compound	symmetry	case	expt.	functional	remark	result
Ba4Te2PS7	Cm	middle pair	-	r2SCAN	-	theoretical widest DOS gap near the Fermi level E_F 1.613 eV; theoretical highest occupied to lowest unoccupied eigenvalue gap 1.613 eV
stannite ZnCu2GeSe4	I-42m	Mg replacing Zn (Mg_Zn), site fraction 1/4	undoped ZnCu2GeSe4 (I-4): band gap 1.38 eV (powder, diffuse reflectance)	r2SCAN	-	theoretical widest DOS gap near the Fermi level E_F 0.211 eV; theoretical highest occupied to lowest unoccupied eigenvalue gap 0.151 eV
HgCuSeBr	Pmma	In replacing Hg (In_Hg) (site 2 of 2), site fraction 1/8	-	r²SCAN+D3(BJ)	-	theoretical widest DOS gap near the Fermi level E_F 0.522 eV; theoretical highest occupied to lowest unoccupied eigenvalue gap 0.000 eV
BiAuOSe	P2_1	-	-	r2SCAN	-	theoretical widest DOS gap near the Fermi level E_F 1.131 eV; theoretical highest occupied to lowest unoccupied eigenvalue gap 1.131 eV
SnTiBa2O6	Fm-3m	-	-	WC	-	theoretical widest DOS gap near the Fermi level E_F 2.913 eV; theoretical highest occupied to lowest unoccupied eigenvalue gap 2.913 eV
TaPO5	P4/nmm	As replacing P (As_P), site fraction 1/8	-	rev-vdW-DF2	-	theoretical widest DOS gap near the Fermi level E_F 3.873 eV; theoretical highest occupied to lowest unoccupied eigenvalue gap 3.873 eV
Bi2Sb4STe8	P1	In replacing Bi (In_Bi) (next to 2 S and 4 Te), site fraction 1/4	-	revM06	-	theoretical widest DOS gap near the Fermi level E_F 1.958 eV; theoretical highest occupied to lowest unoccupied eigenvalue gap 1.958 eV
WMo2Te6	P-6m2	-	-	rev-vdW-DF2	-	theoretical widest DOS gap near the Fermi level E_F 0.781 eV; theoretical highest occupied to lowest unoccupied eigenvalue gap 0.781 eV
In3P2As	P6_3mc	neutral As-on-In antisite (As_In) (next to 3 As and 1 P), cell size N_atoms = 36	-	r2SCAN	-	theoretical widest DOS gap near the Fermi level E_F 0.315 eV; theoretical highest occupied to lowest unoccupied eigenvalue gap 0.315 eV
Rb2PoBr6	I4/m	Te substituting for Br (3-fold site), 1 in 24	-	DD-PBE0	-	theoretical widest DOS gap near the Fermi level E_F 2.678 eV; theoretical highest occupied to lowest unoccupied eigenvalue gap 2.678 eV; total spin moment per cell 1 μ_B; highest spin moment of any atom 0.615 μ_B
Rb2PtTe2	C2/m	Fe substituting for Pt, 1 in 7	-	HSE06	doubtful: the run may have ended in a false, metastable or unconverged electronic or spin state	theoretical widest DOS gap near the Fermi level E_F 1.612 eV; theoretical highest occupied to lowest unoccupied eigenvalue gap 1.612 eV; total spin moment per cell 2 μ_B; highest spin moment of any atom 2.281 μ_B
PtTeCl2	P2_1/m	Se replacing Cl (Se_Cl) (1-fold site), site fraction 1/16	-	DD-RSH-CAM	-	theoretical widest DOS gap near the Fermi level E_F 0.962 eV; theoretical highest occupied to lowest unoccupied eigenvalue gap 0.575 eV; total spin moment per cell 1 μ_B; highest spin moment of any atom 0.445 μ_B
Zn3CdSe3Te	R3m	neutral Zn-on-Te antisite (Zn_Te), cell size N_atoms = 32	-	r2SCAN	-	theoretical widest DOS gap near the Fermi level E_F 0.820 eV; theoretical highest occupied to lowest unoccupied eigenvalue gap 0.392 eV
Cd3O2S	Cc	Zn replacing Cd (Zn_Cd) (next to 3 O), site fraction 1/18	-	evGW0@r²SCAN	doubtful: the k-mesh, or the interpolation on it, may be too coarse	theoretical widest DOS gap near the Fermi level E_F 0.391 eV; theoretical highest occupied to lowest unoccupied eigenvalue gap 0.391 eV
Al2InAsSb2	Imm2	Ga replacing Al (Ga_Al), site fraction 1/18	-	HSE06	-	theoretical widest DOS gap near the Fermi level E_F 1.470 eV; theoretical highest occupied to lowest unoccupied eigenvalue gap 1.470 eV
Zn7Se5Te2	R3m	-	-	EV93	-	theoretical widest DOS gap near the Fermi level E_F 1.136 eV; theoretical highest occupied to lowest unoccupied eigenvalue gap 1.136 eV
Ir2ZnSe4	I4_1/amd	-	-	HSE06	-	theoretical widest DOS gap near the Fermi level E_F 1.651 eV; theoretical highest occupied to lowest unoccupied eigenvalue gap 1.651 eV
Ge2As2Te5	P-3m1	Cd substituting for Ge, 25% Cd	-	r²SCAN0	-	theoretical widest DOS gap near the Fermi level E_F 1.161 eV; theoretical highest occupied to lowest unoccupied eigenvalue gap 1.161 eV
Al2Sc6PO11	P1	middle dopant–dopant configuration	-	HSEsol	-	theoretical widest DOS gap near the Fermi level E_F 2.698 eV; theoretical highest occupied to lowest unoccupied eigenvalue gap 2.698 eV
AgAuF6	P312	-	-	TASK	-	theoretical widest DOS gap near the Fermi level E_F 0.780 eV; theoretical highest occupied to lowest unoccupied eigenvalue gap 0.780 eV
GeSe2	C2/m	Te replacing Se (Te_Se), site fraction 1/24	undoped GeSe2 (amorphous): optical gap 2.24 eV (298 K, approximate)	r²SCAN+D3(BJ)	-	theoretical widest DOS gap near the Fermi level E_F 1.114 eV; theoretical highest occupied to lowest unoccupied eigenvalue gap 1.114 eV
chalcopyrite AlCuTe2	-	Ni replacing Al (Ni_Al), 25% Ni substitution	undoped AlCuTe2 (I-42d): band gap 2.06 eV (approximate)	vdW-DF-C09	-	theoretical widest DOS gap near the Fermi level E_F 0.970 eV; theoretical highest occupied to lowest unoccupied eigenvalue gap 0.000 eV
BiTaNa2O6	R3	Ge replacing Bi (Ge_Bi), site fraction 1/4	-	HSE06	-	theoretical widest DOS gap near the Fermi level E_F 2.116 eV; theoretical highest occupied to lowest unoccupied eigenvalue gap 0.000 eV
SnPbRb2F6	R3	Cl replacing F (Cl_F) (next to 1 Sn), site fraction 1/24	-	DD-PBE0	-	theoretical widest DOS gap near the Fermi level E_F 6.060 eV; theoretical highest occupied to lowest unoccupied eigenvalue gap 6.060 eV